Computed values

With DD-r²SCANH, we obtain for InAlAgLiS$_4$ in I-4 (sheared by +2.25% between the [001] and [100] axes) a calculated smallest valence-to-conduction band gap at the same k-point of 3.725 eV.
Calculations on MnAlGe in I4mm with SCAN+rVV10 yield a cell volume per atom of 12.6 Å³/atom. When MnAlGe (P4/nmm) is measured, the volume is 15.15 Å³/atom (diffraction).
With r2SCAN, we obtain for Cs2AuP in Cmcm a polycrystalline shear wave velocity of 0.999 km s⁻¹ and a Θ$_D$ (elastic) of 102.2 K.
With EAM (force field), we obtain for AgNi$_3$ in Pm-3m (remark: without LO-TO splitting) an ω$_{max}$(Γ) of 255 1/cm.
Calculations on NiSrGe$_2$ in Cmcm with r2SCAN yield a unit-cell parameter a of 4.406 Å, a b-axis lattice constant of 17.16 Å, a c lattice constant of 4.178 Å, a ρ of 6.132 g/cm^3, an average nearest-neighbor distance ⟨d$_{NN}$⟩ of 2.592 Å and a shortest bond length from Ge to its first coordination sphere of 2.380 Å. In experiments on NiSrGe2 (Cmcm), a = 4.429, b = 17.42, c = 4.2 Å (single crystal, single-crystal X-ray diffraction, on the paper's own axes).
With PET-OMat-S+D3(BJ) (machine-learned potential), we obtain for Cu$_3$K$_2$RbP$_2$ in R-3m (+0.75% uniaxial strain parallel to [11-20]) a strain energy per atom of 0.145 meV/atom and a uniaxial normal stress (compression negative) of 0.259 GPa.
Calculations on FePt2Ni in P4/mmm with WC yield a density of electronic states g(E) within roughly 0.2 eV on either side of the Fermi level of 0.839 states/eV per atom, an avg. Fermi velocity v$_F$ of 3.342 10⁵ m/s, a spin polarization near the Fermi level of -56.29 % and a highest spin magnetic moment among all atomic sites of 3.219 μ_B.
Calculations on manganese disilicide in P4/mmm with r2SCAN yield a density of electronic states g(E) within roughly 0.2 eV on either side of the Fermi level of 0.542 states/eV per atom, an avg. Fermi velocity v$_F$ of 5.442 10⁵ m/s, a shear modulus (VRH average) of 108.5 GPa, an E$_{VRH}$ of 272.4 GPa, a C11 of 378.7 GPa and a C12 of 36.02 GPa.
With evGW0@r²SCAN, we obtain for Al$_4$PbBaSe$_4$Te$_4$ in C222 (in the BaCaAl$_4$Se$_4$Te$_4$ lattice) a calculated smallest valence-to-conduction band gap at the same k-point of 2.845 eV and a median ħω of optical transitions of 5.489 eV.
Calculations on PuRh3 in Pm-3m (+2.4% biaxial strain in the (111) plane) with r²SCAN+SOC yield a cell volume per atom of 16.1 Å³/atom. As measured, unstrained PuRh3 (Pm-3m) has a volume of 16.51 Å³/atom (diffraction).
With vdW-DF3-opt2, we obtain for Pd$_5$YGe$_2$ in Immm (remark: doubtful: it includes the strain energy of another functional's geometry) an E$_{form}$ of -0.65 eV/atom.
Calculations on RhCoRu2Ni2 in Cm (at 16 GPa) with PBEsol yield a unit-cell parameter a of 5.129 Å, a b-axis lattice constant of 8.146 Å, a c lattice constant of 6.663 Å, a ρ of 11.70 g/cm^3, an average nearest-neighbor distance ⟨d$_{NN}$⟩ of 2.466 Å and a shortest bond length from Rh to its first coordination sphere of 2.510 Å.
With PET-OMAD-S (machine-learned potential), we obtain for CaZn2Bi2 in P-3m1 (remark: doubtful: the cell is unstable against strain in DFT) a C11 of 67.70 GPa, a C12 of 30.77 GPa, a C13 of 28.22 GPa, a C33 of 60.70 GPa and a C44 of -11.85 GPa.
Calculations on Al$_2$CuPtTi$_2$ in P-6m2 (-1.6% uniaxial strain parallel to [1-100]) with PBEsol yield a cell volume per atom of 14.6 Å³/atom.
Calculations on AlIn$_4$AgSe$_8$ in P-42m with r2SCAN yield a unit-cell parameter a of 5.840 Å, a c lattice constant of 11.69 Å, a ρ of 5.108 g/cm^3 and an average nearest-neighbor distance ⟨d$_{NN}$⟩ of 2.516 Å.
With PET-OMAD-S (machine-learned potential), we obtain for BiTi$_2$Sb$_3$ in Fmm2 a shear modulus (VRH average) of 47.29 GPa, an E$_{VRH}$ of 121.2 GPa, a ν$_{VRH}$ of 0.281, a longitudinal wave speed c$_L$ in a polycrystal of 4.260 km s⁻¹, a polycrystalline shear wave velocity of 2.350 km s⁻¹ and a Θ$_D$ (elastic) of 279.7 K.
Calculations on Sb$_2$Se$_2$Te in R-3m with r²SCAN+D3(BJ) yield a cell volume per atom of 28.8 Å³/atom. In the lab, Sb2Se2Te (R3m) shows a volume of 28.79 Å³/atom (diffraction).
With PBEsol, we obtain for niobium hemicarbide in Pnnm a calculated bandgap of 0.00 eV. As measured, NbC0.5 (alloy, orthorhombic) has a band gap of 0 eV (a metal, no gap).
With r²SCAN+D3(BJ), we obtain for Hf2NbS3Te3 in P3m1 (-2% biaxial strain in the (0001) plane) a cell volume per atom of 24.2 Å³/atom.
Calculations on Fe8Pt6CoPd in P-1 (at 10 GPa) with PBEsol yield a total magnetic moment per atom of 1.60 μ_B/atom.
Calculations on full-Heusler ZrCo2Ga in Fm-3m (-2% biaxial strain in the (001) plane) with PBEsol yield a ρ of 8.813 g/cm^3, an average nearest-neighbor distance ⟨d$_{NN}$⟩ of 2.575 Å, a shortest bond length from Co to its first coordination sphere of 2.575 Å, a maximum distance from Co to its first-shell neighbors of 2.575 Å and an ε$_{zz}$ (z normal to the (001) plane) of 2.471 %.
With HSEsol, we obtain for In3GaP4O16 in C2 a calculated bandgap of 4.47 eV.
Calculations on Ba2BiSb3Se8 in Cm with r²SCAN50 yield a calculated smallest valence-to-conduction band gap at the same k-point of 3.080 eV.
Calculations on V$_6$Hf$_2$SiGe$_3$ in C2 with OFR2 (remark: doubtful) yield a k (589 nm) of 3.359.